{"formula": "AgCuV₂O₄", "sg": "P6̄m2", "xc": "DFT (PBEsol)", "remark": "without LO-TO splitting", "ω_max(Γ) [1/cm]": 700}
{"formula": "Hf₃TaC₄", "sg": "Pmmm", "xc": "r2SCAN meta-GGA", "remark": "without LO-TO splitting", "ω_max(Γ) [1/cm]": 689}
{"formula": "Ni2Ge", "sg": "P63/mmc", "case": "+1% biaxial strain in the (11-20) plane", "xc": "DFT (PBEsol)", "remark": "without LO-TO splitting", "ω_max(Γ) [1/cm]": 301}
{"formula": "InAu₂Sb", "sg": "Pm", "xc": "DFT (PBEsol)", "remark": "without LO-TO splitting", "ω_max(Γ) [1/cm]": 141}
{"formula": "ordered YTlS₀.₅Se₁.₅", "sg": "P3m1", "xc": "r2SCAN meta-GGA", "remark": "without LO-TO splitting", "ω_max(Γ) [1/cm]": 265}
{"formula": "W₂HfSi₂C₅", "sg": "P3m1", "case": "fixed W₂TiSi₂C₅ cell", "xc": "PET-MAD-S 1.6 (machine-learned potential)", "remark": "without LO-TO splitting", "ω_max(Γ) [1/cm]": 877}
{"formula": "orthorhombic perovskite barium metatitanate", "case": "+1.12% [100]/[001] shear strain", "expt.": "unstrained BaTiO3 (Amm2): highest zone-centre phonon 532 cm⁻¹ (Raman scattering)", "xc": "r2SCAN meta-GGA", "remark": "without LO-TO splitting", "ω_max(Γ) [1/cm]": 549}
{"formula": "Cd3STe2", "sg": "Imm2", "case": "-1% biaxial strain in the (001) plane", "xc": "DFT (PBEsol)", "remark": "without LO-TO splitting", "ω_max(Γ) [1/cm]": 267}
{"formula": "γ''-NbNi₃", "xc": "HISS", "remark": "without LO-TO splitting", "ω_max(Γ) [1/cm]": 263}
{"formula": "NbNi₄Ga", "sg": "C2/m", "xc": "r2SCAN meta-GGA", "remark": "without LO-TO splitting", "ω_max(Γ) [1/cm]": 305}
{"formula": "V₂MoCr", "sg": "F4̄3m", "xc": "MACE-MPA-0 (machine-learned potential)", "remark": "without LO-TO splitting", "ω_max(Γ) [1/cm]": 292}
{"formula": "Sr2PtAu", "sg": "P4/mmm", "xc": "DFT (PBEsol)", "remark": "without LO-TO splitting", "ω_max(Γ) [1/cm]": 161}
{"formula": "FeSi-type ruthenium monosilicide", "sg": "P2₁3", "case": "(111) in-plane biaxial strain of -1%", "xc": "DFT (PBEsol)", "remark": "without LO-TO splitting", "ω_max(Γ) [1/cm]": 457}
{"formula": "monoclinic tungstia", "sg": "P2₁/c", "case": "uniaxial strain ∥ [010]: +2%", "xc": "DFT (PBEsol)", "remark": "doubtful: the cells may differ in a second way, such as a distortion that only some of them made, so their differences needn't come from the stated change; without LO-TO splitting", "ω_max(Γ) [1/cm]": 1062}
{"formula": "Na2IrNi", "sg": "R3m", "xc": "r2SCAN+D3(BJ)", "remark": "without LO-TO splitting", "ω_max(Γ) [1/cm]": 222}
{"formula": "IrPSe", "sg": "P213", "xc": "HSE06 hybrid DFT", "remark": "without LO-TO splitting", "ω_max(Γ) [1/cm]": 431}